[r2SCAN+rVV10 shifted to the HSE06 gap] At1 Eu1 H1 (space group P4/nmm, No. 129): refractive index at 589 nm (across c) = 2.35, refractive index at 589 nm (along c) = 2.33
[r2SCAN shifted to the HSE06 gap with spin–orbit coupling] ZnBeTe2 (space group Pna21): refractive index at 589 nm (along a) = 2.83, refractive index at 589 nm (along b) = 2.86, refractive index at 589 nm (along c) = 2.88
[r2SCAN shifted to the HSE06 gap] H4 Np2 S1 (space group R-3m, No. 166): refractive index at 589 nm (across c) = 3.35, refractive index at 589 nm (along c) = 2.96
[r2SCAN shifted to the HSE06 gap with spin–orbit coupling] Fr1 I3 K2 (space group P-3m1, No. 164): refractive index at 589 nm (across c) = 1.77, refractive index at 589 nm (along c) = 1.78
[r2SCAN shifted to the HSE06 gap] Ba1 Ir1 O5 Rb2 (space group Immm, No. 71): refractive index at 589 nm (along a) = 3.30, refractive index at 589 nm (along b) = 2.70, refractive index at 589 nm (along c) = 2.37
[r2SCAN shifted to the HSE06 gap] S5 Sr2 U1 Zn1 (space group Cmc21, No. 36): refractive index at 589 nm (along a) = 2.98, refractive index at 589 nm (along b) = 2.39, refractive index at 589 nm (along c) = 2.35
[r2SCAN shifted to the HSE06 gap] Ca1 O6 Pb2 Ra3 (space group P-3m1, No. 164): refractive index at 589 nm (across c) = 2.21, refractive index at 589 nm (along c) = 2.20
[r2SCAN shifted to the HSE06 gap] B1 Bi1 Ca1 F10 (space group P21/c, No. 14): refractive index at 589 nm (along a) = 1.47, refractive index at 589 nm (perpendicular to the ab plane) = 1.49, refractive index at 589 nm (along b) = 1.50
[r2SCAN+U shifted to the HSE06 gap] NaUCl5 (space group C2/c): refractive index at 589 nm (at 5° from c) = 1.67, refractive index at 589 nm (along b) = 1.73, refractive index at 589 nm (nearly perpendicular to the bc plane) = 1.74
[r2SCAN+rVV10 shifted to the HSE06 gap] NaZn(OH)3·3H2O (space group P-1): refractive index at 589 nm (at 32° from a) = 1.50, refractive index at 589 nm (at 47° from c) = 1.52, refractive index at 589 nm (at 36° from b) = 1.53
[r2SCAN+U+rVV10 shifted to the HSE06 gap] kambaldaite (NaNi4(CO3)3(OH)3·3H2O): refractive index at 589 nm (across c) = 1.68, refractive index at 589 nm (along c) = 1.71; vs measured: refractive index = 1.65 (kambaldaite, at 589 nm, in the basal plane), refractive index = 1.69 (kambaldaite, at 589 nm, along c)
[r2SCAN+rVV10 shifted to the HSE06 gap] As2 Au3 Na2 Rb1 (space group R-3m, No. 166): refractive index at 589 nm (across c) = 3.82, refractive index at 589 nm (along c) = 4.33
[r2SCAN shifted to the HSE06 gap] Cs1 Li1 Mo3 O10 (space group Pnma, No. 62): refractive index at 589 nm (along a) = 2.08, refractive index at 589 nm (along b) = 2.07, refractive index at 589 nm (along c) = 2.07
[r2SCAN shifted to the HSE06 gap] CaIrO3-type Al2O3 (space group Cmcm, No. 63): refractive index at 589 nm (along a) = 1.80, refractive index at 589 nm (along b) = 1.77, refractive index at 589 nm (along c) = 1.78; vs measured: Al2O3 (R-3c): refractive index = 1.7708 (at 546 nm, in the basal plane, 293 K); Al2O3 (sapphire, R-3c): refractive index = 1.77 (single crystal, at 500 nm, along c)
[r2SCAN shifted to the HSE06 gap with spin–orbit coupling] K4 Mg2 Pb1 Sn1 (space group Amm2, No. 38): refractive index at 589 nm (along a) = 3.24, refractive index at 589 nm (along b) = 2.12, refractive index at 589 nm (along c) = 2.91
[r2SCAN+rVV10 shifted to the HSE06 gap] Eu1 Mg1 Na2 Sb2 (space group Pmc21, No. 26): refractive index at 589 nm (along a) = 2.78, refractive index at 589 nm (along b) = 3.02, refractive index at 589 nm (along c) = 2.88
[r2SCAN+rVV10 shifted to the HSE06 gap] Br1 Ce1 Cl1 H1 (space group P-6m2, No. 187): refractive index at 589 nm (across c) = 1.91, refractive index at 589 nm (along c) = 1.81
[r2SCAN+rVV10 shifted to the HSE06 gap] BaGa2As2 (space group P2/m): refractive index at 589 nm (at 20° from a) = 4.23, refractive index at 589 nm (along b) = 4.42, refractive index at 589 nm (at 13° from c) = 4.55
[r2SCAN+rVV10 shifted to the HSE06 gap] Cl4 Li1 Rb1 Zn1 (space group P21/m, No. 11): refractive index at 589 nm (along b) = 1.68, refractive index at 589 nm (at 8° from a) = 1.70, refractive index at 589 nm (nearly perpendicular to the ab plane) = 1.70
[r2SCAN shifted to the HSE06 gap] Ac2 Be2 O7 Si1 (space group P-421m, No. 113): refractive index at 589 nm (across c) = 1.84, refractive index at 589 nm (along c) = 1.82
[r2SCAN+rVV10 shifted to the HSE06 gap] C6H11N2O4P (space group C2221, No. 20): refractive index at 589 nm (along a) = 1.64, refractive index at 589 nm (along b) = 1.55, refractive index at 589 nm (along c) = 1.66
[r2SCAN shifted to the HSE06 gap] Mn1 S6 Y3 (space group Cmc21, No. 36): refractive index at 589 nm (along a) = 2.52, refractive index at 589 nm (along b) = 2.56, refractive index at 589 nm (along c) = 2.26
[r2SCAN+rVV10 shifted to the HSE06 gap] Br2 F1 In1 Sn1 (space group P21/m, No. 11): refractive index at 589 nm (nearly perpendicular to the ab plane) = 2.27, refractive index at 589 nm (at 8° from a) = 2.60, refractive index at 589 nm (along b) = 2.72
[r2SCAN+U shifted to the HSE06 gap] Ba2Mn(HPO4)2(H2PO4)2 (space group P21/c): refractive index at 589 nm (along b) = 1.62, refractive index at 589 nm (at 37° from a) = 1.63, refractive index at 589 nm (at 27° from c) = 1.66
[r2SCAN shifted to the HSE06 gap] Ba2 Np1 Rh1 S6 (space group C2/m, No. 12): refractive index at 589 nm (along a) = 3.04, refractive index at 589 nm (along b) = 3.05, refractive index at 589 nm (perpendicular to the ab plane) = 3.55
[r2SCAN shifted to the HSE06 gap] Ag1 F6 Li1 Pu1 (space group P-31c, No. 163): refractive index at 589 nm (across c) = 1.65, refractive index at 589 nm (along c) = 1.61
[r2SCAN shifted to the HSE06 gap with spin–orbit coupling] Hf1 Na2 Te3 (space group C2/m, No. 12): refractive index at 589 nm (nearly perpendicular to the ab plane) = 3.03, refractive index at 589 nm (at 3° from a) = 3.94, refractive index at 589 nm (along b) = 3.97
[r2SCAN shifted to the HSE06 gap] BaSi2O4(OH)2·2H2O (space group P21/c): refractive index at 589 nm (along b) = 1.58, refractive index at 589 nm (at 8° from c) = 1.58, refractive index at 589 nm (nearly perpendicular to the bc plane) = 1.60; vs measured: refractive index = 1.587 (krauskopfite, at 589 nm, single value)
[r2SCAN+rVV10 shifted to the HSE06 gap] Au1 In5 Te8 (space group P-42m, No. 111): refractive index at 589 nm (across c) = 3.41, refractive index at 589 nm (along c) = 3.98
[r2SCAN+rVV10 shifted to the HSE06 gap] K4CuAuSb2 (space group C2/m): refractive index at 589 nm (along b) = 2.73, refractive index at 589 nm (at 45° from c) = 3.41, refractive index at 589 nm (at 43° from a) = 3.91
[r2SCAN shifted to the HSE06 gap] Ag2 H1 K3 O14 P4 (space group P-1, No. 2): refractive index at 589 nm (at 40° from b) = 1.59, refractive index at 589 nm (at 28° from c) = 1.73, refractive index at 589 nm (along a) = 2.82
[r2SCAN shifted to the HSE06 gap] Ba3 Li4 N6 Si2 (space group C2/m, No. 12): refractive index at 589 nm (at 38° from c) = 2.28, refractive index at 589 nm (at 39° from a) = 2.41, refractive index at 589 nm (along b) = 2.47